First-principles data

γ-TiCu (No. 129) by DFT-LDA (remark: doubtful: it includes the strain energy of another functional's geometry) -> formation energy per atom -0.2 eV per atom; vs observed: formation enthalpy = -22.25 kJ/mol (calorimetry)
FeNi₃Si₈ (No. 65) by DFT (PBEsol) -> formation energy per atom -0.5 eV per atom
HfSnS₄ (No. 115) by DFT (PBEsol) -> formation energy per atom -0.8 eV per atom
KAu₃S₂ (No. 12) by DFT (PBE) -> formation energy per atom -0.3 eV per atom
HfZrO₄ (HZO) (No. 11) by DFT (PBEsol) (remark: doubtful: it includes the strain energy of another functional's geometry) -> formation energy per atom -3.5 eV per atom
Sn5SiC6 (P31m) by DFT (PBEsol) -> formation energy per atom 0.6 eV per atom
BaCu2Se2 (I4/mmm) by DFT-LDA -> formation energy per atom -0.9 eV per atom
CdZnO₂ (No. 156) by DFT (PBE) -> formation energy per atom -1.2 eV per atom
Zr₂NbN₃ (No. 164) by DFT (PBE) (remark: doubtful: it includes the strain energy of another functional's geometry) -> formation energy per atom -1.5 eV per atom
InAlSb2 (F-43m) by r²SCAN+D3(BJ) (remark: doubtful: it includes the strain energy of another functional's geometry) -> formation energy per atom -0.2 eV per atom
Ba2SnTiO6 (Amm2) by SevenNet-0 (machine-learned potential) -> formation energy per atom -2.7 eV per atom
InAlAsSb (No. 156) by DFT-LDA -> formation energy per atom -0.2 eV per atom
SrCaMn₂Bi₄ (No. 99) by rSCAN (remark: not the ground state; doubtful: it includes the strain energy of another functional's geometry) -> formation energy per atom -0.5 eV per atom
Ga₈Se₇S (No. 156) by SevenNet-0+D3(BJ) (machine-learned potential) -> formation energy per atom -0.6 eV per atom
PtPdSi (No. 119) by WC (remark: doubtful: it includes the strain energy of another functional's geometry) -> formation energy per atom -0.7 eV per atom
AuInSn₃ (No. 9) by LAK (remark: doubtful: it includes the strain energy of another functional's geometry) -> formation energy per atom 0.1 eV per atom
Fe₄Co₃Pd (No. 123) by DFT (PBEsol) -> formation energy per atom 0.0 eV per atom
ScSnInC2 (P-4m2) by optB88-vdW -> formation energy per atom 0.7 eV per atom
Rb₆OBr₄ (No. 167) by MACE-MPA-0+D3(BJ) (machine-learned potential) -> formation energy per atom -1.8 eV per atom
Sc₄InBAs₆ (No. 156) by r²SCAN+rVV10 -> formation energy per atom -0.6 eV per atom
CrNbN₂ (No. 187), ferromagnetic by r²SCAN+rVV10 -> formation energy per atom -0.9 eV per atom
InGaAlP₃ (No. 44) by rSCAN (remark: doubtful: it includes the strain energy of another functional's geometry) -> formation energy per atom -0.5 eV per atom
ZrWMo2N4 (P-3m1) by DFT (PBE) -> formation energy per atom -0.6 eV per atom
CuGeAl₂S₅ (No. 156) by LAK (remark: doubtful: it includes the strain energy of another functional's geometry) -> formation energy per atom -0.7 eV per atom